Calculated properties

| Compound | Symmetry | Case | Theory | Remark | Result | lab value |
|---|---|---|---|---|---|---|
| MgCu2 | Fd-3m | -1.5% biaxial strain in the (111) plane | PET-OMAD-S (machine-learned potential) | - | V/N 14 Å³ per atom | unstrained MgCu2 (Fd-3m): volume = 14.42 Å³/atom (diffraction) |
| NbC | Fm-3m | on the lattice of HfC | PBE | - | elastic stiffness coefficient c44 144.3 GPa; polycrystalline Poisson's ratio ν (Hill average) 0.183; aggregate compressional wave velocity VP 7.414 km/s; polycrystalline shear wave velocity 4.618 km/s; Debye temperature derived from elastic moduli 651.3 K | unstrained NbC (Fm-3m): Debye temperature = 742 K (from elastic constants, per gram-atom of alloy); unstrained NbC (cubic, Fm-3m): Poisson's ratio = 0.22 (293 K); unstrained NbC (rock salt, Fm-3m): C44 = 150 GPa (single crystal) |
| ordered Hf0.5Zr0.25Ti0.25S2 | P2/m, no. 10 | +3% strain applied along the [010] axis | GW (G0W0@PBE) | - | calculated bandgap 1.2 eV | - |
| VTaC2 | P4/mmm, no. 123 | - | r2SCAN | - | D(E) averaged from about 0.2 eV below to about 0.2 eV above EF 0.494 states/eV per atom; average vF 5.336 10⁵ m/s | - |
| BiO2 | P42/mnm, no. 136 | +2.4% strain applied along the [001] axis | r2SCAN | - | calculated bandgap 0.0 eV | unstrained BiO2 (C2/c): optical gap = 2.0 eV (at an unstated temperature) |
| WTa3C4 | C2/m, no. 12 | C2/m ordering, 46% unlike pairs | MACE-MPA-0 (machine-learned potential) | - | V/N 11 Å³ per atom | - |
| CrTaS4 | Cmmm | - | SevenNet-l3i5 (machine-learned potential) | without LO-TO splitting | ω_max(Γ) 398 cm^-1 | - |
| ordered Si0.5Sn0.5 | F-43m, no. 216 | - | PBEsol | without LO-TO splitting | ω_max(Γ) 343 cm^-1 | - |
| AlBN2 | Amm2 | at 1 GPa | rVV10 | - | effective mass of electrons 0.45 m_e | - |
| Cu2O | Pn-3m | -3% uniaxial strain along [111] | GW (G0W0@PBE) | - | calculated minimum direct energy gap 1.218 eV | unstrained Cu2O (Pn-3m): band gap = 2.1 eV (298 K) |
| Si3GeSn2 | Imm2, no. 44 | (001) biaxial strain, ε = +2% | GFN1-xTB (tight binding) | - | V/N 26 Å³ per atom | - |
| TiSi2C3 | P3m1, no. 156 | -4.5% (0001) biaxial strain, out-of-plane dimension fixed | PBE | - | effective mass of electrons 0.73 m_e | - |